Computed values

| Crystal | Symmetry | System | Method | Remark | Result | measured |
|---|---|---|---|---|---|---|
| kyanite (Al₂SiO₅) | - | -2.4% biaxial strain in the (100) plane | HSEsol | - | theoretical band gap 7.9 eV | unstrained Al2SiO5 (kyanite, P-1): band gap 9.4 eV (300 K, normal-incidence specular reflectance) |
| Sn2PbCdS4 | Cmmm | - | r2SCAN | - | density 5.951 g/cm³; mean distance to the nearest neighbour 2.833 Å; lattice constant a 8.155 Å; lattice constant b 11.53 Å; lattice constant c 4.066 Å; mean distance from the S site to its 6 nearest neighbours 2.882 Å | - |
| orthorhombic calcium hydride fluoride | Pmmn, no. 59 | - | B1WC | - | theoretical band gap 3.7 eV | - |
| orthorhombic V₄AlB₅ | Amm2, no. 38 | - | r2SCAN | - | longest distance from V to its first shell of neighbours 2.374 Å | - |
| monoclinic C₂CuN₂Se₂ | C2/m, no. 12 | - | HSE06+D3(BJ) | - | formation energy 0.5 eV/atom | - |
| tetragonal NiGeOS | P4/nmm, no. 129 | - | r2SCAN+rVV10 | - | density of states within about 0.2 eV of the Fermi level 0.475 states/eV per atom | - |
| tetragonal MgSn₂S₂Se | I4mm, no. 107 | - | LDA | doubtful: the gap is so narrow that the bands may be inverted | mean electron effective mass 0.28 m_e | - |
| monoclinic TiNiAl₆ | C2/m, no. 12 | at 10 GPa | MACE-MPA-0 (machine-learned potential) | doubtful: it relaxed to a cell whose proportions differ from the given one's by over 8% | volume 14 Å³/atom | - |
| orthorhombic LuGaO₃ | Imma, no. 74 | on the lattice of LaGaO3 | HSE03 | - | theoretical smallest direct gap 4.036 eV | - |
| trigonal PbZn₂SeTe₂ | P3m1, no. 156 | - | HSE06 | - | theoretical band gap 1.1 eV | - |
| orthorhombic BeHg₂SSe₂ | Cmc2₁, no. 36 | - | PBEsol | without LO-TO splitting | highest zone-center phonon frequency 533 cm-1 | - |
| NpMn2 | Fd-3m | - | LDA | doubtful | net magnetic moment 0.1 μB/atom | NpMn2 (cubic Laves phase (MgCu2 type), Fd-3m): saturation moment per atom 0.13 μB (magnetization) |
| cubic MoFeCoGe | F4̄3m, no. 216 | - | r2SCAN | - | net magnetic moment 0.7 μB/atom | - |
| rhombohedral NaLuTe₂ | R3̄m, no. 166 | - | PBEsol | - | lowest optical phonon at the zone centre (negative if imaginary) 94.52 cm⁻¹; mean electronic relative permittivity 7.823; long-wavelength refractive index (mean over directions) 2.797; birefringence (extraordinary less ordinary index) -0.477 | - |
| rhombohedral RhCu₆ | R3̄m, no. 166 | - | r2SCAN | - | lattice constant a 4.068 Å; lattice constant c 17.48 Å; density 9.629 g/cm³; mean distance to the nearest neighbour 2.435 Å | - |
| tetragonal Y₂ScInN₄ | I4̄m2, no. 119 | - | PET-MAD-S 1.6 (machine-learned potential) | - | volume 13 Å³/atom | - |
| tetragonal TiPt₂Al | P4/mmm, no. 123 | - | EAM (force field) | doubtful: it relaxed to a cell whose proportions differ from the given one's by over 8% | lowest optical phonon at the zone centre (negative if imaginary) 63.66 cm⁻¹ | - |
| hexagonal Ti₂V₃N₅ | P6̄m2, no. 187 | - | PBEsol | - | net magnetic moment 0.0 μB/atom | - |
| tetragonal strontium magnesium fluoride | I4₁/a, no. 88 | - | PBEsol | - | volume 14 Å³/atom | SrMgF4 (P21): volume 13.20 Å³/atom (150 K, diffraction) |
| tetragonal V₃B₂ | P4/mbm, no. 127 | -0.8% biaxial strain in the (001) plane | r2SCAN | - | lattice constant a 5.660 Å; lattice constant c 3.024 Å; density 5.979 g/cm³; mean distance to the nearest neighbour 2.072 Å; shortest distance from B to its first shell of neighbours 1.775 Å; longest distance from B to its first shell of neighbours 1.775 Å | unstrained V3B2 (D5a, tetragonal, P4/mbm): a = 5.745, c = 3.032 Å; unstrained V3B2 (P4/mbm): density 5.83 g/cm³ (X-ray) |
| palmierite-type Ba₃Nb₂O₈ | R3̄m, no. 166 | at 1.5 GPa | MS1 | - | volume 17 Å³/atom | Ba3Nb2O8 (R-3m) at ambient pressure: volume 17.29 Å³/atom (diffraction) |
| trigonal Ga₄Al₄Se₇S | P3m1, no. 156 | - | HSE06+D3 | - | theoretical band gap 1.9 eV | - |
| hexagonal RbAs₄N₃O₆ | P6/mmm, no. 191 | - | MACE-MPA-0 (machine-learned potential) | doubtful: it includes the strain energy of another functional's geometry | formation energy -1.0 eV/atom | - |
| orthorhombic Cu₃AsS₃Se | Ama2, no. 40 | - | PET-OMat-S (machine-learned potential) | - | transverse speed of sound in a polycrystal 2.425 km/s; elastic Debye temperature 300.9 K | - |